First-principles data

formula  symmetry  functional  average volume per atom [A^3/atom]  experiment
tetragonal MoNTi  P4/nmm  r2SCAN meta-GGA  11.8  -
ilmenite-type calcium stannate  -  SevenNet-0 (machine-learned potential)  13.9  volume = 13.29 Å³/atom (diffraction)